Calculated properties

CPb [No. 166] by SCAN -> electronic density of states near the Fermi level (within about 0.2 eV) 0.327 states/eV per atom, average band velocity magnitude at EF 7.991 10⁵ m/s
AlGaP2 [No. 115], (001) plane strained biaxially by +2%, remaining dimensions unchanged by DFT-r2SCAN -> energy difference ΔE with respect to the unstrained lattice 9.644 meV atom⁻¹, average in-plane normal stress (+ tensile, − compressive) 3.749 GPa
PbSnHfRuO6 [F-43m] by SevenNet-0 (machine-learned potential) -> frequency of the lowest Γ-point optical mode (negative values denote imaginary frequencies) -195.0 cm⁻¹
CoF6Hf [No. 225] by DFT-PBEsol -> magnetization M 0.4 μ_B/atom
Heusler GeMnNi2 [No. 225] by DFT-PBE -> frequency of the lowest Γ-point optical mode (negative values denote imaginary frequencies) 131.2 cm⁻¹
PtFeCo3Ni3 [P4mm], -1% biaxial strain in the (001) plane by DFT-PBE -> out-of-plane strain normal to (001) 1.217 %
MoOS [No. 216], under +1.8% shear between [001] and [110] by PBE0@PBE -> magnetization M 0.7 μ_B/atom
C14 Laves phase Fe2Nb, -1% (0001) biaxial strain by RPBE -> electronic density of states near the Fermi level (within about 0.4 eV) 1.316 states/eV per atom, electron spin polarization in an energy window around EF -6.11 %, largest local magnetic moment (spin contribution) 1.505 Bohr magnetons
CMn4O13Sr5 [No. 6] by DFT-r2SCAN -> magnetization M 0.7 μ_B/atom
LiNbO3 [C2/m], +1.6% uniaxial strain along [010] by DFT-PBEsol -> largest Li–ligand distance in the first coordination shell 2.055 Å, avg. transverse strain εT -0.103 %
cobalt titanium trioxide (CoTiO3) [No. 148] by DFT-PBE -> volume per atom 10 Å³/atom; vs observed: volume = 10.31 Å³/atom (diffraction)
CoNiSi4 [No. 166] by MACE-MPA-0 (machine-learned potential) -> volume per atom 13 Å³/atom
Ga2AlAs3 [Cm], Cm order with 44% unlike pairs by DFT-r2SCAN (remark: doubtful: it includes the strain energy of another functional's geometry) -> formation energy per atom -0.5 eV per atom
indium antimonate (InSbO4) [No. 152] by HSE06@PBE -> calculated band gap Eg 3.3 eV
Pd3Sn [P-6m2] by DFT-PBE -> volume per atom 18 Å³/atom; vs observed: Pd3Sn (Pm-3m): volume = 15.71 Å³/atom (diffraction)
MoTe6W2, isolated sheet by HSE06@PBE -> VBM depth below vacuum 4.8 eV
LiRh [No. 187], -2% (0001) biaxial strain by SevenNet-l3i5 (machine-learned potential) -> energy difference ΔE with respect to the unstrained lattice 14.23 meV atom⁻¹, average in-plane normal stress (+ tensile, − compressive) -9.005 GPa
GePd2Si [No. 31] by DFT (LDA) -> electronic density of states near the Fermi level (within about 0.2 eV) 0.252 states/eV per atom
AlInO3 [No. 161], +3% (11-20) biaxial strain by DFT-PBEsol -> energy difference ΔE with respect to the unstrained lattice 17.05 meV atom⁻¹, average in-plane normal stress (+ tensile, − compressive) 8.678 GPa
Ba2NbO6Zr [No. 123] by DFT-PBE -> volume per atom 15 Å³/atom
LiMn2O3 [C2/c] by MACE-MPA-0 (machine-learned potential) (remark: not the ground state) -> volume per atom 10 Å³/atom
Mg4Se3Te [No. 160], (0001) plane strained biaxially by -3%, remaining dimensions unchanged by DFT (LDA) -> average electron effective mass 0.17 mₑ
C2HfNb [No. 123] by r2SCAN+rVV10 -> formation energy per atom -1.0 eV per atom
MoReS8W2 [No. 44], uniaxial strain ε = -3.6% along [100] by optB88-vdW -> volume per atom 18 Å³/atom